DFT results

A (11-20) slab of LaCuOS (P-6m2) (thickness t = 4.0 Å) was studied in hybrid DFT (HSE06), where its theoretical smallest valence-to-conduction band gap at the same k-point equals 3.236 eV. As measured, bulk LaCuOS (P4/nmm) has a band gap of 3.1 eV (298 K).

Within MACE-MPA-0 (machine-learned potential), a two-dimensional structure of ordered Ta0.5Nb0.5WS4 is found to have a mixing energy relative to isostructural NbWS4 and TaWS4 sheets of -2.842 meV atom⁻¹.

Within DFT-PBE, a (010) slab of TiVO4 (Cmmm) (thickness t = 9.9 Å) is found to have a surface energy σ of 0.35 J/m^2.

Within MS2, InAlO3 (C2/m) (remark: doubtful: it includes the strain energy of another functional's geometry) is found to have a formation energy from the elements of -2.37 eV per atom.

A (010) slab of ordered Mg0.75Cd0.25O (C2/m) (thickness t = 6.2 Å) was studied in DFT-PBE, where its E_vac − E_CBM equals 3.75 eV.

Within PBE+D3(BJ), a two-dimensional structure of Bi2Te2Se (R-3m) (N = 2 layers) is found to have a conduction-band effective mass of 0.08 m₀.

Within hybrid DFT (HSE06), ordered In0.25Ga0.75Se0.75S0.25 (P3m1) is found to have a theoretical widest band gap in the vicinity of the Fermi level of 1.693 eV and a theoretical electronic gap between occupied and empty levels of 1.693 eV.

Ga at the Ge position (site 1 of 2) in ordered Sn0.25Ge0.5Si0.25O2 (Cmm2) (1 out of 4) was studied in DFT-PBE, where its theoretical widest band gap in the vicinity of the Fermi level equals 1.627 eV and its theoretical electronic gap between occupied and empty levels equals 0.000 eV.

Within RPBE, a (110) slab of cubic InN (thickness t = 14.3 Å) (remark: doubtful: it includes the strain energy of another functional's geometry) is found to have a surface energy σ of 1.11 J/m^2.

A (001) slab of Pd (Fm-3m) (thickness t = 3.9 Å) was studied in BLYP, where its density of electronic states g(E) within roughly 0.2 eV on either side of the Fermi level equals 2.046 states/eV per atom.

The (001) surface of Ni3Sn2Bi2 (C2/m) (5.2 Å film) was studied in DFT-PBEsol, where its surface energy σ equals 0.38 J/m^2.

Within DFT-PBEsol, a (100) slab of YNi2Si2 (I4/mmm) (thickness t = 7.8 Å) is found to have a surface energy σ of 2.02 J/m^2.

Pt3Ni5Si8 (Pm) was studied in PET-OMat-S (machine-learned potential), where its B_0 equals 169 GPa.

Within MACE-MPA-0 (machine-learned potential), a (100) slab of GaPO4 (I-4) (thickness t = 4.9 Å) is found to have a surface energy σ of 0.81 J/m^2.

Within DFT-PBEsol, L10 NiFe is found to have a density of electronic states g(E) within roughly 0.2 eV on either side of the Fermi level of 0.621 states/eV per atom, an average v_F of 4.495 10⁵ m/s, a spin polarization near the Fermi level of -34.96 % and a maximum spin magnetic moment on a single atom of 2.562 μB. In the lab, NiFe (alloy, Fm-3m) shows an ordered moment of 2.6 μB (for Fe, neutron diffuse scattering).

A (100) slab of MgAs2O6 (P42/mnm) (thickness t = 4.5 Å) was studied in HSE06@PBE, where its E_vac − E_CBM equals 5.46 eV.

Within DFT-PBEsol, Ba at the Ca position in CaHF (F-43m) (1 out of 8) is found to have a substitutional energy of 0.94 eV.

Within vdW-DF-C09, the neutral S self-interstitial in ordered CdS0.25Se0.75 (P3m1) (32-atom supercell, referenced to the pure elements) (remark: doubtful: it includes the strain energy of another functional's geometry) is found to have a formation energy E_f of 0.58 eV.

NiSi2 (Fm-3m) was studied in LDA (VWN), where its density of electronic states g(E) within roughly 0.2 eV on either side of the Fermi level equals 0.291 states/eV per atom and its average v_F equals 6.815 10⁵ m/s.

Within HSE06@PBE, ordered Na0.5Li0.5Ta0.5Nb0.5O3 (R3) is found to have a theoretical widest band gap in the vicinity of the Fermi level of 5.124 eV and a theoretical electronic gap between occupied and empty levels of 5.124 eV.

The (001) surface of WGe2 (I4/mmm) (8.2 Å film) was studied in DFT-PBEsol, where its density of electronic states g(E) within roughly 0.2 eV on either side of the Fermi level equals 0.656 states/eV per atom.

A (100) slab of Ni2CuSn (Ama2) (thickness t = 8.6 Å) was studied in RPBE, where its work function φ equals 4.37 eV.

Ge substituting for Al in AlBN2 (P3m1) (1 in 9) was studied in DFT (r2SCAN), where its theoretical widest band gap in the vicinity of the Fermi level equals 3.669 eV and its theoretical electronic gap between occupied and empty levels equals 0.000 eV.

NiCuAl2 (Cm) was studied in DFT-PBE, where its formation energy from the elements equals -0.39 eV per atom.

A (100) slab of ordered MgSn0.5Si0.5N2 (I-4) (thickness t = 9.5 Å) was studied in DFT-PBE (remark: doubtful: the gap is so narrow that the bands may be crossed or inverted), where its theoretical smallest valence-to-conduction band gap at the same k-point equals 0.023 eV.

Pb at the As position in Pt5CdAs (P4/mmm) (1 out of 4) was studied in WC (remark: doubtful: it includes the strain energy of another functional's geometry), where its substitutional energy equals 1.87 eV.

Within DFT-PBEsol, a neutral vacant Mn site in MnSnO4 (P2/m) (supercell size: 24 atoms) is found to have a net spin magnetization integrated over the cell of 5 μB and a maximum spin magnetic moment on a single atom of 2.078 μB.

Within revPBE, neutral S on the Bi site in TlBiS2 (R-3m) (28-atom supercell, referenced to the pure elements) (remark: doubtful: it includes the strain energy of another functional's geometry) is found to have a formation energy E_f of 3.16 eV.

The (11-20) surface of hexagonal Ag2O (P-3m1) (6.2 Å film) was studied in DFT (r2SCAN), where its density of electronic states g(E) within roughly 0.2 eV on either side of the Fermi level equals 0.703 states/eV per atom.

Within PET-OMat-S (machine-learned potential), ordered Mg0.5Cd0.5Co2O4 (F-43m) is found to have a B_0 of 185 GPa.

Within PBE0@PBE, ordered In0.5Al1.5O3 (R3) is found to have a theoretical widest band gap in the vicinity of the Fermi level of 6.193 eV and a theoretical electronic gap between occupied and empty levels of 6.193 eV.

Within PW91, Ge at the Al position (next to 8 Al and 4 Mo) in NbMoAl6 (P4/mmm) (1 out of 24) is found to have a density of electronic states g(E) within roughly 0.4 eV on either side of the Fermi level of 0.385 states/eV per atom.